r2SCAN gives the (211) surface of LaGa6 (space group P4/nbm) a specific surface energy of 0.86 J m-2.
r2SCAN gives Ti₂InN MAX phase a volumetric mass density of 6.52 g cm⁻³, an energy relative to competing phases of -52 meV per atom, an E_coh of 5.35 eV per atom and a DOS at E_F of 0.54 per eV per atom. When it is measured, the density is 6.54 g/cm³ (hexagonal, X-ray density).
BEEF-vdW, on RPBE's structures gives the (110) surface of Ca2AuSn (space group P4/mmm) an energy of adsorption E_ad of hydrogen at the BEEF-vdW level of -0.23 eV, a ΔE_CO* (BEEF-vdW) of -0.53 eV and a hydrogen adsorption energy minus CO adsorption energy calculated with the BEEF-vdW functional of 0.30 eV.
G0W0@r2SCAN, before the exciton gives cubic hafnium vanadate (space group No. 205) a computed fundamental gap from G0W0 without electron–hole interaction of 4.80 eV.
r2SCAN+U gives Sr15Ni16VO48 (space group P1) a shear modulus G of 47 GPa and a modulus of elasticity of 120 GPa.
HSE06 predicts that tetragonal Al₂SeO₆ (space group No. 136) has a computed minimum direct band gap of 3.77 eV, a computed band gap with SOC of 3.77 eV, a volumetric mass density of 4.80 g cm⁻³ and an energy relative to competing phases of 58 meV per atom.
r2SCAN+rVV10, averaged at 300 K gives monoclinic Mg₂ZnS₃ (space group No. 9) a ⟨m_h*⟩ of 1.29 m₀.
r2SCAN+rVV10 gives the (20-1) surface of monoclinic La₃Nd₂Sn₄ (space group No. 14) a work function Φ of 3.33 eV.
r2SCAN+rVV10 predicts that orthorhombic K₃TaTe₂Se₂ (space group No. 42) has an atomic volume of 35.1 Å³/atom.
HSE06 predicts that rhombohedral diantimony triselenide (space group No. 166) has a computed minimum direct band gap of 0.32 eV. Measurements on Sb2Se3 (orthorhombic, Pnma) find a smallest direct gap of 1.17 eV (298 K).
B3LYP predicts that triclinic Ag₁₆Al₈B₈OS₃₁ (space group No. 1) has a computed band-gap energy of 3.26 eV.
BEEF-vdW, on RPBE's structures predicts that the (121) surface of SmFe2B6 (space group Immm) has an energy of adsorption E_ad of hydrogen at the BEEF-vdW level of -0.74 eV, a ΔE_CO* (BEEF-vdW) of -1.63 eV and a hydrogen adsorption energy minus CO adsorption energy calculated with the BEEF-vdW functional of 0.89 eV.
r2SCAN predicts that the (100) surface of orthorhombic PbGaO(BO₃) (space group No. 62) has a specific surface energy of 0.88 J m-2.
r2SCAN predicts that monoclinic Mn₂Pd₃Sn (space group No. 12) has a ΔE_f of -0.51 eV per atom.
r2SCAN predicts that a neutral N vacancy in rhombohedral MgTaN₂ (space group No. 166) has a net magnetic moment of the vacancy supercell relative to the pristine supercell of 0.00 Bohr magnetons.
r2SCAN predicts that Fe in an interstitial position in monoclinic Ba₂Pd₉Sb₃ (space group No. 15) (remark: with the framework broken) has a binding energy of a single interstitial Fe atom of -1.21 eV.
r2SCAN gives monoclinic Zr₅BN₄ (space group No. 12) a ⟨γ⟩_Wulff of 1.612 J m-2, a flatness of the minimum-surface-energy crystal shape of 1.01, a particle elongation (Gibbs–Wulff construction) of 1.02, an ECS sphericity of 0.81 and an energy of formation for a particle 5 nanometres in size of -1.525 eV per atom.
r2SCAN gives the (10-11) surface of hexagonal LaPd₆As₄ (space group No. 187) a specific surface energy of 0.86 J m-2.
HSE06 predicts that monoclinic PrZrO₂N (space group No. 14) has a ΔE_f of -2.82 eV per atom.
r2SCAN predicts that hexagonal Nb₂Mo₃Ga₃ (space group No. 193) has a magnetic moment per atom of 0.00 Bohr magnetons per atom.
r2SCAN predicts that Mg6Rh (space group Cmcm) has a volumetric mass density of 2.91 g cm⁻³, an energy relative to competing phases of 38 meV per atom, an E_coh of 2.44 eV per atom and a DOS at E_F of 0.43 per eV per atom.
r2SCAN+rVV10 predicts that In (space group Fm-3m) has a magnetic moment per atom of 0.00 Bohr magnetons per atom.
r2SCAN predicts that NaAlO2 (space group Pna21) has an E_form of the lowest-energy stoichiometric antisite pair of 4.08 eV.
the study of a defect (r2SCAN, against HSE06's band edges, with one trapped carrier's self-interaction removed) predicts that a Sr atom occupying a Ga lattice site in monoclinic GaAl₇N₈ (space group No. 8) has a defect formation energy at mid-gap under the most favorable growth conditions of 4.28 eV.
r2SCAN gives Cl in an interstitial position in B-type dysprosium sesquioxide (remark: 4f moments left out) a volume change on inserting one Cl atom of 21.5 Å³ and a Δμ_tot of the cell upon incorporation of a single Cl atom of 1 Bohr magnetons.
r2SCAN gives the (112) surface of tetragonal BaAl₄ (space group No. 139) a specific surface energy of 0.79 J m-2.
HSE06 predicts that orthorhombic CsAgTe (space group No. 51) has a computed minimum direct band gap of 2.19 eV.
r2SCAN predicts that the (001) surface of Cs3Ca2Br7 (space group I4/mmm) has an ionization potential of 6.22 eV.
a hybrid's calculation of manganese's light (HSE06 ΔSCF on r2SCAN+U's structure, scaled to measurement) predicts that monoclinic Mg(ClO₃)₂·2H₂O (space group No. 14) has a Mn²⁺ emission energy of 1.709 eV.
r2SCAN gives MnFe3Si4 (space group R3) (remark: 47% if the elements aren't told apart) a percentage area of the main crystallographic form in the equilibrium habit of 28 %.
PBEsol gives hexagonal Zr₅NiSb₃ (space group No. 193) a magnetic moment per atom of 0.00 Bohr magnetons per atom.
HSE06 gives Ba2La3Si3O12F (space group P63/m) a computed band-gap energy of 6.68 eV.